Calculated properties

Q: What does HSE06 give for HfNb6Mo2 intermetallic in C2/m (remark: doubtful: it includes the strain energy of another functional's geometry)?
A: The E_form is -0.05 eV atom⁻¹.

Q: What does r2SCAN give for Rh3Cu3Ni2 in Amm2 (remark: doubtful)?
A: The V/N is 12.3 Å3/atom.

Q: What does HSE06 give for sodium nickel oxide (Na2NiO2) in Immm (at a (100) biaxial strain of -0.5%, indices referred to the ordered structure's axes)?
A: The computed largest spacing between adjacent energy levels near the Fermi level is 3.270 eV and the computed gap between the highest occupied and lowest unoccupied levels is 3.270 eV.

Task: estimate the PBEsol result for the (101) surface of Mn8Co intermetallic in I4/mmm (thickness t = 12.5 Å) (remark: doubtful).
Answer: mean distance to the closest neighbouring atom 2.368 angstrom, distance between the top and bottom atomic planes of the slab 11.46 angstrom and separation of the closest pair of atoms 2.326 angstrom

Task: estimate the r2SCAN result for PdPtSn intermetallic in P31m.
Answer: density of electronic states g(E) within roughly 0.4 eV on either side of the Fermi level 0.243 states/eV per atom

Task: estimate the r2SCAN result for BaNi2As2O8 in R-3.
Answer: a-axis length 4.947 angstrom and c lattice constant 23.72 angstrom
When BaNi2As2O8 (R-3) is measured, a = 4.945, c = 23.61 Å (diffraction).

Task: estimate the r2SCAN result for SrAu11Cu in P-1 (remark: doubtful).
Answer: density of electronic states g(E) within roughly 0.4 eV on either side of the Fermi level 0.239 states/eV per atom

Q: What does HSEsol give for magnesium manganese oxide (MgMn2O8) in P-3m1?
A: The me* is 2.73 mₑ.

Q: What does HSE06 give for TiTa intermetallic in Cmmm?
A: The computed band gap Eg is 0.00 eV.

Q: What does PET-OMAD-S (machine-learned potential) give for a neutral N vacancy (next to 3 Ta and 3 W) in Ta2WCN2 in P3m1 (24-atom cell, from the pure elements)?
A: The E_f is 3.42 eV.

Task: estimate the r2SCAN+SOC result for Zn substituting for Pt (site 1 of 4) in WPt9In2 in P4/mmm (11.1% Zn).
Answer: density of electronic states g(E) within roughly 0.4 eV on either side of the Fermi level 0.615 states/eV per atom

Q: What does r2SCAN give for the (110) surface of Rh4NiIn5 intermetallic in P4/mmm (thickness t = 8.8 Å)?
A: The work function is 4.56 eV.

Task: estimate the r2SCAN+SOC result for the (11-20) surface of SrHfP2 in R3m (9.6 Å film) (remark: doubtful: it includes the strain energy of another functional's geometry).
Answer: specific surface energy 1.04 J m-2

Task: estimate the HSE06 result for vanadium niobium oxide (VNbO4) in C2/m.
Answer: separation of the closest pair of atoms 1.786 angstrom

Task: estimate the MS1 result for neutral H in an interstitial position in Cu2MnGeS4 in Pmn21 (32 atoms per supercell, pure elements as reference) (remark: doubtful: it includes the strain energy of another functional's geometry).
Answer: E_f 0.87 eV

Q: What does r2SCAN+SOC give for a neutral missing Zr atom in Zr2TiIn intermetallic in P4/mmm (supercell size: 32 atoms)?
A: The density of electronic states g(E) within roughly 0.4 eV on either side of the Fermi level is 1.095 states/eV per atom.